First-principles data

Q: What does PBE give for ordered PbHf0.5Zr0.5O3 [No. 160] (+2.4% (11-20) biaxial strain)?
A: The unit-cell edge length a is 5.988 Å, the c-axis lattice parameter is 15.08 Å, the theoretical density is 8.476 g/cc, the average nearest-neighbor distance ⟨d_NN⟩ is 2.127 Å, the distance from zirconium to the closest atom in its first coordination shell is 2.051 Å and the distance from Zr to its farthest first-shell neighbor is 2.292 Å.

Q: What does PBE give for cubic Ca2Ge?
A: The unit-cell edge length a is 7.209 Å, the theoretical density is 2.708 g/cc, the average nearest-neighbor distance ⟨d_NN⟩ is 3.122 Å, the distance from calcium to the closest atom in its first coordination shell is 3.122 Å and the distance from Ca to its farthest first-shell neighbor is 3.122 Å.

Task: estimate the PBE result for CoNiGeSi [Pmc21] (-2.25% biaxial strain in the (100) plane).
Answer: unit-cell edge length a 3.388 Å, lattice constant b 5.773 Å, c-axis lattice parameter 5.165 Å, theoretical density 7.176 g/cc, average nearest-neighbor distance ⟨d_NN⟩ 2.300 Å and distance from silicon to the closest atom in its first coordination shell 2.283 Å

Task: estimate the r2SCAN+D3(BJ) result for 2H-WS2 [P63/mmc] (-0.75% uniaxial strain along [11-20]).
Answer: unit-cell edge length a 3.165 Å, c-axis lattice parameter 12.42 Å, theoretical density 7.675 g/cc, average nearest-neighbor distance ⟨d_NN⟩ 2.400 Å, distance from sulfur to the closest atom in its first coordination shell 2.400 Å and distance from S to its farthest first-shell neighbor 2.406 Å
Experimentally, unstrained WS2 (P63/mmc) has a = 3.158, c = 12.34 Å (single crystal, X-ray diffraction). Experimentally, unstrained WS2 (molybdenite, P63/mmc) has a density of 7.7325 g/cm³ (299 K, X-ray diffraction).

Q: What does PBE give for TiSiO4 [No. 65] (-0.5% (001) biaxial strain)?
A: The unit-cell edge length a is 6.263 Å, the lattice constant b is 6.328 Å, the c-axis lattice parameter is 2.811 Å, the theoretical density is 4.173 g/cc, the average nearest-neighbor distance ⟨d_NN⟩ is 1.836 Å and the distance from titanium to the closest atom in its first coordination shell is 1.924 Å.

Task: estimate the PBE+U result for MgNi3Zn3O8 [No. 166].
Answer: unit-cell edge length a 5.978 Å and c-axis lattice parameter 14.52 Å

Task: estimate the PBE result for ordered Sn0.375Si0.625 [No. 160] (-1% (0001) biaxial strain).
Answer: unit-cell edge length a 4.144 Å, c-axis lattice parameter 41.28 Å, theoretical density 4.030 g/cc, average nearest-neighbor distance ⟨d_NN⟩ 2.510 Å, distance from tin to the closest atom in its first coordination shell 2.572 Å and distance from Sn to its farthest first-shell neighbor 2.632 Å

Q: What does PBE give for TaNbAsP [Cm] (-1.5% biaxial strain in the (010) plane)?
A: The unit-cell edge length a is 11.90 Å, the lattice constant b is 3.474 Å, the c-axis lattice parameter is 6.663 Å, the theoretical density is 9.540 g/cc, the average nearest-neighbor distance ⟨d_NN⟩ is 2.546 Å and the distance from arsenic to the closest atom in its first coordination shell is 2.597 Å.

Task: estimate the PBE+D3(BJ) result for In3GaSe4 [P3m1].
Answer: unit-cell edge length a 3.962 Å, c-axis lattice parameter 16.60 Å, theoretical density 5.372 g/cc, average nearest-neighbor distance ⟨d_NN⟩ 2.616 Å, distance from selenium to the closest atom in its first coordination shell 2.539 Å and distance from Se to its farthest first-shell neighbor 2.646 Å

Q: What does PBEsol give for La2BiSb3 [No. 39] (-3% (001) biaxial strain)?
A: The unit-cell edge length a is 17.44 Å, the lattice constant b is 6.192 Å, the c-axis lattice parameter is 6.365 Å, the theoretical density is 8.236 g/cc, the average nearest-neighbor distance ⟨d_NN⟩ is 3.068 Å and the distance from lanthanum to the closest atom in its first coordination shell is 3.169 Å.

Q: What does PBEsol give for Hf3Mo2CrN6 [No. 156] (-2% uniaxial strain parallel to [11-20]) (remark: not the ground state)?
A: The unit-cell edge length a is 2.947 Å, the c-axis lattice parameter is 16.82 Å, the theoretical density is 11.46 g/cc, the average nearest-neighbor distance ⟨d_NN⟩ is 2.173 Å, the distance from hafnium to the closest atom in its first coordination shell is 2.226 Å and the distance from Hf to its farthest first-shell neighbor is 2.269 Å.

Task: estimate the PBEsol result for Pb2ZrTiO6 [P4mm] (-3% uniaxial strain along [110]).
Answer: unit-cell edge length a 3.932 Å, c-axis lattice parameter 8.678 Å, theoretical density 8.043 g/cc, average nearest-neighbor distance ⟨d_NN⟩ 2.053 Å, distance from titanium to the closest atom in its first coordination shell 1.767 Å and distance from Ti to its farthest first-shell neighbor 1.767 Å

Q: What does PBEsol give for Ag2CuAl [No. 156] (-1.6% uniaxial strain parallel to [11-20])?
A: The unit-cell edge length a is 2.834 Å, the c-axis lattice parameter is 8.696 Å, the theoretical density is 8.509 g/cc, the average nearest-neighbor distance ⟨d_NN⟩ is 2.619 Å, the distance from copper to the closest atom in its first coordination shell is 2.519 Å and the distance from Cu to its farthest first-shell neighbor is 2.834 Å.

Task: estimate the PBE+D3(BJ) result for TeSe11 [No. 5] (+1.2% (001) biaxial strain).
Answer: unit-cell edge length a 14.32 Å, lattice constant b 8.238 Å, c-axis lattice parameter 5.171 Å, theoretical density 5.425 g/cc, average nearest-neighbor distance ⟨d_NN⟩ 2.458 Å and distance from selenium to the closest atom in its first coordination shell 2.432 Å

Task: estimate the PBE result for ordered Ga1.5Al0.5O3 [No. 146] (+1.5% (0001) biaxial strain).
Answer: unit-cell edge length a 5.076 Å, c-axis lattice parameter 13.38 Å, theoretical density 5.543 g/cc, average nearest-neighbor distance ⟨d_NN⟩ 1.944 Å, distance from gallium to the closest atom in its first coordination shell 1.959 Å and distance from Ga to its farthest first-shell neighbor 2.141 Å

Task: estimate the PBEsol result for Ru2SnSeS2 [No. 7] (+1% uniaxial strain parallel to [010]).
Answer: unit-cell edge length a 6.110 Å, lattice constant b 6.082 Å, c-axis lattice parameter 6.096 Å, theoretical density 7.338 g/cc, average nearest-neighbor distance ⟨d_NN⟩ 2.361 Å and distance from sulfur to the closest atom in its first coordination shell 2.258 Å

Task: estimate the PBE result for PbRe2O6 [R-3m] (-2.4% uniaxial strain along [0001]).
Answer: unit-cell edge length a 10.60 Å, c-axis lattice parameter 11.04 Å, theoretical density 9.396 g/cc, average nearest-neighbor distance ⟨d_NN⟩ 1.994 Å, distance from rhenium to the closest atom in its first coordination shell 1.879 Å and distance from Re to its farthest first-shell neighbor 2.071 Å
In the lab, unstrained PbRe2O6 (rhombohedral phase I, R-3m) shows a = 10.37, c = 11.118 Å (300 K, hexagonal setting, powder XRD).

Task: estimate the PBE+U result for K2Bi2Mn2O7 [No. 164].
Answer: unit-cell edge length a 6.120 Å and c-axis lattice parameter 8.347 Å

Q: What does PBEsol give for ScGaO3 [No. 194]?
A: The unit-cell edge length a is 3.284 Å, the c-axis lattice parameter is 11.70 Å, the theoretical density is 4.945 g/cc and the average nearest-neighbor distance ⟨d_NN⟩ is 1.965 Å.

Q: What does PBEsol give for Ni3Sn2Bi2 [No. 12] (+1.5% (001) biaxial strain)?
A: The unit-cell edge length a is 12.60 Å, the lattice constant b is 4.146 Å, the c-axis lattice parameter is 5.388 Å, the theoretical density is 10.27 g/cc, the average nearest-neighbor distance ⟨d_NN⟩ is 2.648 Å and the distance from tin to the closest atom in its first coordination shell is 2.641 Å.

Q: What does PBE give for Y4PO4Cl [No. 12]?
A: The unit-cell edge length a is 13.89 Å, the lattice constant b is 3.839 Å, the c-axis lattice parameter is 7.886 Å, the theoretical density is 4.454 g/cc, the average nearest-neighbor distance ⟨d_NN⟩ is 2.357 Å and the β (conventional cell) is 120.5 deg.

Task: estimate the PBEsol result for CdSbAlS4 [No. 82] (at 4.5 gigapascals).
Answer: unit-cell edge length a 5.358 Å, c-axis lattice parameter 10.54 Å, theoretical density 4.275 g/cc, average nearest-neighbor distance ⟨d_NN⟩ 2.334 Å, distance from sulfur to the closest atom in its first coordination shell 2.244 Å and distance from S to its farthest first-shell neighbor 2.620 Å

Task: estimate the PBE result for Mo3Nb3Al2C4 [No. 164] (-1.5% uniaxial strain parallel to [11-20]).
Answer: unit-cell edge length a 3.078 Å, c-axis lattice parameter 19.00 Å, theoretical density 7.192 g/cc, average nearest-neighbor distance ⟨d_NN⟩ 2.254 Å, distance from aluminum to the closest atom in its first coordination shell 2.801 Å and distance from Al to its farthest first-shell neighbor 3.078 Å

Q: What does PBEsol give for Ni2CuZn3 [No. 123] (-1% (110) biaxial strain)?
A: The unit-cell edge length a is 2.672 Å, the c-axis lattice parameter is 9.807 Å, the theoretical density is 8.947 g/cc, the average nearest-neighbor distance ⟨d_NN⟩ is 2.471 Å, the distance from copper to the closest atom in its first coordination shell is 2.538 Å and the distance from Cu to its farthest first-shell neighbor is 2.672 Å.